Simulation summary

Crystal	Space group	System	observed	Functional	Remark	Result
Y2GeAs	Cmcm	(001) surface, 4.0 Å film	-	PBEsol	-	electron affinity (EA) 2.78 eV
Ni4AuIn	F-43m	neutral Ni vacancy, 24-atom cell	-	r2SCAN+rVV10	-	average DOS within approximately ±0.4 eV of the Fermi level 0.847 states/eV per atom; max. atomic spin moment m_s 0.578 Bohr magnetons
TaNb2As	I-4, #82	-	-	PBEsol	-	cell volume per atom 16.9 Å3/atom
Ga4AsSb3	Cm, #8	neutral Ga-site vacancy (site 3 of 6), 32-atom simulation cell, with respect to the elemental phases	-	PBEsol	-	energy of formation 1.95 eV
Ca4Sb2S	I-42d, #122	neutral Sb-site vacancy, 28-atom simulation cell, with respect to the elemental phases	-	GAM	-	energy of formation 2.35 eV
RuNi3Si8	Fmmm	-	-	r²SCAN	-	length of lattice vector a 7.694 Å; unit-cell edge length b 7.694 Å; c lattice constant 10.85 Å
YAu2Al3	P6/mmm	neutral Au interstitial, 54-atom cell	-	PBEsol	doubtful	average DOS within approximately ±0.4 eV of the Fermi level 0.280 states/eV per atom
Bi3Se4	R-3m, #166	Ti-for-Bi substitution (site 1 of 2), on 1 of 12 sublattice sites	-	LDA	-	average DOS within approximately ±0.4 eV of the Fermi level 0.528 states/eV per atom; spin polarisation near the Fermi level 23.70 %; net μ_spin per cell 1.504 Bohr magnetons; max. atomic spin moment m_s 1.253 Bohr magnetons
Ta10Ge7	P-31m, #162	In-for-Ge substitution (6-fold site), on 1 of 14 sublattice sites	-	r²SCAN	-	substitution energy E_sub 2.65 eV
HfPt4Se10	P-3m1	neutral Hf-on-Pt antisite (site 1 of 2), 45-atom cell, from the pure elements	-	r2SCAN+D3(BJ)-ATM	-	energy of formation -2.48 eV
Cs2CdPb	Cmcm, #63	K-for-Cs substitution, doped with 12.5% potassium	-	DD-RSH-CAM	doubtful: differences from other cells or methods may come from unequal k-meshes, smearings or other settings	calculated largest eigenvalue gap in the neighborhood of the Fermi level 0.610 eV; calculated HOMO-LUMO energy gap ΔE_HL 0.610 eV
cubic magnesium dioxide	-	Si-for-Mg substitution, on 1 of 8 sublattice sites	MgO2 (Pa-3): optical gap 4.41 eV (nanostructure, UV-Vis absorption)	LDA	-	calculated largest eigenvalue gap in the neighborhood of the Fermi level 1.850 eV; calculated HOMO-LUMO energy gap ΔE_HL 1.850 eV